BiTlS2 (space group R-3m), at T = 300 K by r²SCAN+rVV10 -> lattice thermal conductivity (a) 1.4 W/(m K), lattice thermal conductivity (b) 1.4 W/(m K), lattice thermal conductivity (c) 1.0 W/(m K) [expt.: thermal conductivity 0.875 W/(m K) (300 K)]